Pb2MoO5 (C2/m): calculated and measured properties

Volume
- measured: 17.19 Å³/atom (293 K, diffraction)
- calculated, rev-vdW-DF2: 17.54 Å³/atom
- calculated, optB88-vdW: 18.18 Å³/atom
- calculated, r2SCAN meta-GGA: 17.49 Å³/atom
- calculated, r²SCAN+U: 17.49 Å³/atom
- calculated, HSE06 hybrid DFT: 18.09 Å³/atom
- calculated, LAK: 17.86 Å³/atom
- calculated, DFT-LDA: 15.85 Å³/atom
- calculated, SevenNet-0 (machine-learned potential): 18.61 Å³/atom
- calculated, PET-MAD-S 1.6 (machine-learned potential): 17.49 Å³/atom
- calculated, DFT (PBE): 18.59 Å³/atom
- calculated, r²SCAN+rVV10: 16.85 Å³/atom
- calculated, HSEsol: 17.1 Å³/atom
- calculated, PET-OMat-S (machine-learned potential): 18.44 Å³/atom
- calculated, DFT (PBEsol): 17.21 Å³/atom

Formation energy
- measured: -1274 kJ/mol, or -1.651 eV/atom (formation enthalpy, 298.15 K, solution calorimetry)
- calculated, r²SCAN+rVV10: -1.814 eV/atom
- calculated, LAK: -2.01 eV/atom
- calculated, r²SCAN+U: -1.743 eV/atom
- calculated, r2SCAN meta-GGA: -1.796 eV/atom
- calculated, DFT (PBEsol): -1.704 eV/atom
- calculated, HSEsol: -1.622 eV/atom
- calculated, DFT (PBE): -1.673 eV/atom
- calculated, rev-vdW-DF2: -1.759 eV/atom
- calculated, HSE06 hybrid DFT: -1.615 eV/atom

Density
- measured: 7.1 g/cm³ (single crystal)
- calculated, DFT (PBE): 6.57 g/cm³
- calculated, HSE06 hybrid DFT: 6.77 g/cm³
- calculated, r²SCAN+U: 7.01 g/cm³
- calculated, r2SCAN meta-GGA: 7.01 g/cm³
- calculated, DFT (PBEsol): 7.1 g/cm³
- calculated, HSEsol: 7.16 g/cm³
- calculated, rev-vdW-DF2: 6.98 g/cm³
- calculated, r²SCAN+rVV10: 7.27 g/cm³

Band gap
- measured: 4.25 eV (single crystal, optical absorption edge)
- calculated, PBEsol+U: 2.78 eV
- calculated, HSE06 hybrid DFT: 3.78 eV
- calculated, revPBE: 2.83 eV
- calculated, HSEsol: 3.74 eV
- calculated, MS2: 2.72 eV
- calculated, DFT (PBE): 2.97 eV
- calculated, HSE06@PBE: 3.94 eV
- calculated, G0W0 with spin-orbit coupling: 4.46 eV
- calculated, r2SCAN meta-GGA: 3.11 eV
- calculated, DFT (PBEsol): 2.68 eV
- calculated, DFT-LDA: 2.30 eV
- calculated, rVV10: 2.68 eV
- calculated, PW91: 2.72 eV
- calculated, DD-r²SCANH with spin-orbit coupling: 4.52 eV